Simulation summary

compound	space group	system	theory	remark	result	measured
AgMn2InTe4	I-42m	+1.5% biaxial strain in the (001) plane, other dimensions held	DFT-PBEsol	-	largest spin moment on one atom 4.156 μB; energy relative to the unstrained cell 3.856 meV/atom; mean in-plane stress, positive in tension 1.298 GPa	-
orthorhombic MnPd3O6	Cmmm	-	hybrid DFT (HSE06)	-	largest spin moment on one atom 4.443 μB	-
cubic CrMo	Fd-3m	on the lattice of VMo	DFT (r2SCAN)	-	largest spin moment on one atom 0.000 μB	-
Sr2Mn2OTe2F2	I4/mmm	-	PBEsol+SOC	-	largest spin moment on one atom 4.141 μB; largest orbital moment on one atom, in size 0.003 μB	-
trigonal NbMoSeTe3	P3m1	+1.5% biaxial strain in the (0001) plane	optB86b-vdW	doubtful: a missing or small moment may come from starting with too little spin, or none	largest spin moment on one atom 0.031 μB	-
tetragonal MnBeZn2O4	I-42m	-2.4% uniaxial strain along [110]	AM05	-	largest spin moment on one atom 3.849 μB	-
tetragonal AgFeO2	I-42d	-	DFT-PBEsol	-	largest spin moment on one atom 3.300 μB	-
monoclinic InGaAlVAs4	Pm	-	PBEsol+SOC	-	largest spin moment on one atom 1.874 μB; largest orbital moment on one atom, in size 0.039 μB	-
trigonal Mg3Mn3Se4Te2	P3m1	-	DFT (r2SCAN)	not the ground state	largest spin moment on one atom 4.541 μB	-
trigonal TiV2S4Se2	P-3m1	-	hybrid DFT (HSE06)	-	largest spin moment on one atom 1.266 μB	-
zircon GdVO4	-	-	DFT (r2SCAN)	-	largest spin moment on one atom 6.934 μB	-
monoclinic NiC2N2SeS	Cm	-	N12-SX	-	largest spin moment on one atom 1.519 μB	-
SrCuBr4	I4/mcm	-	DFT (r2SCAN)	-	largest spin moment on one atom 0.492 μB	-
monoclinic WV2S2Se4	Cm	-	HSE06+D3(BJ)	-	largest spin moment on one atom 1.310 μB	-
trigonal Mo3S4Se2	P3m1	on the lattice of Zr3S4Se2	HISS	-	largest spin moment on one atom 2.009 μB	-
tetragonal K2FeGeTe4	I-42m	+1% uniaxial strain along [001], other dimensions held	r2SCAN+rVV10	-	largest spin moment on one atom 3.511 μB; energy relative to the unstrained cell 0.628 meV/atom; uniaxial stress, positive in tension 0.635 GPa	-
rhombohedral CaNi4O8	R-3m	-	HSE03	-	largest spin moment on one atom 1.731 μB	-
cubic Fr2MoCuI6	Fm-3m	-	PBE0	not the ground state	largest spin moment on one atom 2.611 μB	-
CdI2-type VI2	-	+3% uniaxial strain along [1-100], other dimensions held	r2SCAN+rVV10	-	largest spin moment on one atom 2.824 μB; energy relative to the unstrained cell 5.468 meV/atom; uniaxial stress, positive in tension 1.782 GPa	-
rhombohedral LiFeF6	R-3	+5.4% shear strain between [0001] and [11-20]	DFT (r2SCAN)	-	largest spin moment on one atom 2.385 μB; energy relative to the unstrained cell 2.502 meV/atom; shear stress 1.308 GPa	-
monoclinic OsHBr6	C2/m	at 8 GPa	DFT (LDA)	-	largest spin moment on one atom 0.392 μB	-
karelianite (V2O3)	-	+2% biaxial strain in the (11-20) plane	hybrid DFT (HSE06)	doubtful: it relaxed to a cell whose proportions differ from the given one's by over 8%	largest spin moment on one atom 1.669 μB; energy relative to the unstrained cell 8.699 meV/atom; mean in-plane stress, positive in tension 6.805 GPa	unstrained V2O3 (R-3c): ordered moment 1.2 μB (for V)
pyrochlore Lu2V2O7	-	at 12 GPa	LDA+U	-	largest spin moment on one atom 0.997 μB	Lu2V2O7 (Fd-3m) at ambient pressure: ordered moment 0.97 μB (powder, for V, 5 K, SQUID saturation moment per V)
monoclinic Mg2MnI6	C2/m	on the lattice of Mg2CaI6	hybrid DFT (HSE06)	-	largest spin moment on one atom 4.723 μB	-
hexagonal TiWS2Te2	P-6m2	+2% uniaxial strain along [11-20]	hybrid DFT (HSE06)	-	largest spin moment on one atom 0.078 μB	-
tetragonal PrIrSi	P4/nmm	-	DFT (r2SCAN)	doubtful: it relaxed to a cell whose proportions differ from the given one's by over 8%; 4f levels left out; 4f moments left out	largest spin moment on one atom 0.000 μB	-
cubic Ba2IrNiO6	Fm-3m	-	hybrid DFT (HSE06)	-	largest spin moment on one atom 1.795 μB	-
orthorhombic LiFeF4	Cmmm	-	WC	-	largest spin moment on one atom 4.048 μB	-
tetragonal EuLiSF	P4/nmm	-	PBEsol+SOC	-	largest spin moment on one atom 6.603 μB; largest orbital moment on one atom, in size 0.101 μB	-
rhombohedral NaErSe2	R-3m	-	DFT (r2SCAN)	-	largest spin moment on one atom 2.963 μB	-
orthorhombic Rb2CuBr3Cl	Amm2	-	hybrid DFT (HSE06)	not the ground state	largest spin moment on one atom 0.560 μB	-
rhombohedral RbOsF6	R-3	on the lattice of KOsF6	r2SCAN+SOC	-	largest spin moment on one atom 2.214 μB; largest orbital moment on one atom, in size 0.098 μB	-